First-principles data

According to r²SCAN+D3(BJ), Sc3SiS2 [No. 71] has a volume per atom of 18.4 Å^3/atom.
According to r²SCAN, NbMn2Ga intermetallic [No. 225] has a volume per atom of 15.0 Å^3/atom.
At the r²SCAN level, La9Co2NiBi3 [P-3m1] shows a volume per atom of 30.6 Å^3/atom.
According to r²SCAN, the niobium molybdenum silicide NbMoSi [No. 62] (at a pressure of 10 GPa) has a volume per atom of 14.9 Å^3/atom.
At the EAM (force field) level, TiAg intermetallic [No. 166] shows a volume per atom of 17.7 Å^3/atom. Experimentally, TiAg (P4/mmm) has a volume of 17.17 Å³/atom (diffraction).
At the GGA-PBEsol level, Nb2V3Fe intermetallic [No. 166] (+0.8% (0001) biaxial strain) shows a volume per atom of 14.3 Å^3/atom.
At the MEAM (force field) level, CoPd [Pmma] shows a volume per atom of 12.9 Å^3/atom.
At the HSE level, Hf4GaGeC2 [No. 187] shows a volume per atom of 16.1 Å^3/atom.
At the PET-OMat-S (machine-learned potential) level, famatinite-type In0.75Ga0.25As [No. 121] (uniaxial [001] strain of +1.5%) shows a volume per atom of 28.2 Å^3/atom.
At the r²SCAN+D3(BJ) level, ZnAl2SnN4 [Cm] shows a volume per atom of 11.7 Å^3/atom.
At the rMS-RPBEl level, cinnabar-type CdTe shows a volume per atom of 31.8 Å^3/atom. When CdTe (F-43m) is measured, the volume is 34.01 Å³/atom (diffraction).
According to r²SCAN, NbRu4Al3 intermetallic [No. 65] (+1.6% (100) biaxial strain) has a volume per atom of 14.2 Å^3/atom.